Calculations on Na3MnH6 [R-3] (-2.4% equibiaxial strain in (11-20)) with DFT-HSE06 (remark: without LO-TO splitting) yield a highest Γ-point phonon frequency of 1797 1/cm.

With DFT-PBEsol, we obtain for Cu5InGe [P4/mmm] (remark: without LO-TO splitting) a highest Γ-point phonon frequency of 259 1/cm.

Calculations on TaIrRhNi [Pmmm] with DFT-PBEsol (remark: without LO-TO splitting) yield a highest Γ-point phonon frequency of 225 1/cm.

Calculations on Cs4TlCl5 [I4] (+1.2% uniaxial strain along [100]) with DFT-r2SCAN (remark: without LO-TO splitting) yield a highest Γ-point phonon frequency of 124 1/cm.

Calculations on Mg2ZnCdTe4 [Pm] (+2.4% biaxial strain in the (001) plane) with DFT-PBEsol (remark: without LO-TO splitting) yield a highest Γ-point phonon frequency of 248 1/cm.

With MACE-MPA-0 (machine-learned potential), we obtain for BaSr2Sc3Sn3H3 [R32] (remark: without LO-TO splitting) a highest Γ-point phonon frequency of 948 1/cm.

In experiments on CdS (F-43m), the highest zone-centre phonon is 246 cm⁻¹ (film, 4.1 nm, 100 K, in situ resonant Raman). With DFT-r2SCAN, we obtain for greenockite (cadmium monosulfide) (remark: without LO-TO splitting) a highest Γ-point phonon frequency of 297 1/cm.

With DFT-r2SCAN, we obtain for PdF4 [Fdd2] (+2.4% biaxial strain in the (001) plane) (remark: without LO-TO splitting) a highest Γ-point phonon frequency of 667 1/cm.

With DFT-PBEsol, we obtain for ZrTi2O6 [Cm] (at 7.5 gigapascals) (remark: without LO-TO splitting) a highest Γ-point phonon frequency of 822 1/cm.

With r²SCAN+D3(BJ), we obtain for Cr2S3Se [P3m1] (at 2 gigapascals) (remark: without LO-TO splitting) a highest Γ-point phonon frequency of 519 1/cm.

With SevenNet-0 (machine-learned potential), we obtain for AgGa2BiTe2 [I-4m2] (remark: without LO-TO splitting) a highest Γ-point phonon frequency of 180 1/cm.

With MACE-MPA-0 (machine-learned potential), we obtain for CdHg2In3Sb3O3 [Cm] (remark: without LO-TO splitting) a highest Γ-point phonon frequency of 549 1/cm.

Calculations on Sn2PtS3Se3 [P3m1] with r²SCAN+D3(BJ) (remark: without LO-TO splitting) yield a highest Γ-point phonon frequency of 338 1/cm.

With DFT-PBEsol, we obtain for Ca5B3O9F [Cm] (at 6 gigapascals) (remark: without LO-TO splitting) a highest Γ-point phonon frequency of 1368 1/cm.

With DFT-r2SCAN, we obtain for brownmillerite-type Sr2In2O5 (-1.2% equibiaxial strain in (100)) (remark: without LO-TO splitting) a highest Γ-point phonon frequency of 720 1/cm.

Calculations on Cu6ZnGe [P-6m2] with SevenNet-0 (machine-learned potential) (remark: without LO-TO splitting) yield a highest Γ-point phonon frequency of 214 1/cm.

Calculations on CaZn [Cmcm] with DFT-HSE06 (remark: without LO-TO splitting) yield a highest Γ-point phonon frequency of 179 1/cm.

Calculations on In3GaAl2N6 [P3m1] (-2.4% equibiaxial strain in (0001)) with DFT-r2SCAN (remark: without LO-TO splitting) yield a highest Γ-point phonon frequency of 828 1/cm.

With DFT-r2SCAN, we obtain for In4NPAs2 [I-4] (remark: without LO-TO splitting) a highest Γ-point phonon frequency of 478 1/cm.

Calculations on Rb2CdF2Br2 [I4/mmm] with DFT-PBEsol (remark: without LO-TO splitting) yield a highest Γ-point phonon frequency of 264 1/cm.

Calculations on Ag2ZnGeTe4 [I-42m] with DFT-r2SCAN (remark: without LO-TO splitting) yield a highest Γ-point phonon frequency of 221 1/cm.

With DFT-PBEsol, we obtain for AlInGa2As3Sb [Amm2] (+4.5% equibiaxial strain in (001)) (remark: without LO-TO splitting) a highest Γ-point phonon frequency of 298 1/cm.

When unstrained SiO2 (rutile (stishovite), P42/mnm) is measured, the highest zone-centre phonon is 967 cm⁻¹ (Raman scattering). With DFT-r2SCAN, we obtain for β-cristobalite silicon(IV) oxide [I-42d] (uniaxial [100] strain of +3%) (remark: without LO-TO splitting) a highest Γ-point phonon frequency of 1154 1/cm.

With rVV10, we obtain for Te2O2I7Br [P1] (constrained to the W2O2I7Br lattice) (remark: without LO-TO splitting) a highest Γ-point phonon frequency of 656 1/cm.